formula & symmetry & functional & result & lab value \\
\hline
V$_{4}$W$_{3}$Ru & #47 & DFT (r2SCAN) & volume per atom 14.1 Å3/atom & - \\
Na$_{3}$LiMo$_{2}$O$_{8}$·6H$_{2}$O & #161 & DFT (r2SCAN) & magnitude of the Li quadrupole coupling constant 0.016 MHz; position of the highest-frequency peak in the lithium NQR spectrum 0.008 MHz & - \\
Y2TiIr4Ge3 & P-4m2 & DFT (r2SCAN) & d$_{NN}$(Ir–Ge) 2.44 Å; d$_{NN}$(Ti–Ir) 2.55 Å; d$_{NN}$(Y–Ge) 3.11 Å & - \\
Au$_{8}$Al$_{2}$Ge & #12 & DFT (r2SCAN) & R at λ = 450 nm 70 %; R at λ = 550 nm 74 %; R at λ = 633 nm 76 %; R at λ = 650 nm 76 % & - \\
Ba$_{3}$Zn$_{5}$ & #194 & DFT (r2SCAN) & imaginary part of the interband dielectric function at 0.5 eV 59; imaginary part of the interband dielectric function at 0.75 eV 35; imaginary part of the interband dielectric function at 1 eV 25; imaginary part of the interband dielectric function at 1.25 eV 31; imaginary part of the interband dielectric function at 1.5 eV 27; imaginary part of the interband dielectric function at 2 eV 9.9 & - \\
Pd$_{2}$Se$_{3}$ & #167 & DFT (r2SCAN) & volume per atom 20.4 Å3/atom & - \\
FePt$_{2}$Zn & #139 & DFT (r2SCAN) & L* 79; a* -1; b* value 2; chroma in the CIE L*a*b* colour space 2 & - \\
Ba$_{4}$GeBr$_{3}$ & #13 & r²SCAN+rVV10 & Fermi-level density of states 0.35 per eV per atom & - \\
CuSbS$_{2}$ & #62 & r²SCAN+rVV10 & volume per atom 22.2 Å3/atom & volume 20.70 Å³/atom (diffraction) \\
Fe(NH$_{3}$)$_{2}$PO$_{4}$ & #14 & r²SCAN+U & energy separation to the next valence band of the same spin 0.00 eV & - \\
RaGa$_{2}$As$_{2}$O$_{7}$ & #155 & DFT (r2SCAN) & average Bader volume of Ra 30.1 Å³; average Bader volume of Ga 9.1 Å³; average Bader volume of As 21.2 Å³; average Bader volume of O 17.2 Å³ & - \\
Ca$_{8}$PtZn$_{2}$ & #12 & DFT (r2SCAN) & 5d orbital population per Pt atom (occupied states) 9.5; band center ε_5d − E$_{F}$ of occupied Pt states -2.99 eV; 3d orbital population per Zn atom (occupied states) 10; band center ε_3d − E$_{F}$ of occupied Zn states -7.04 eV & - \\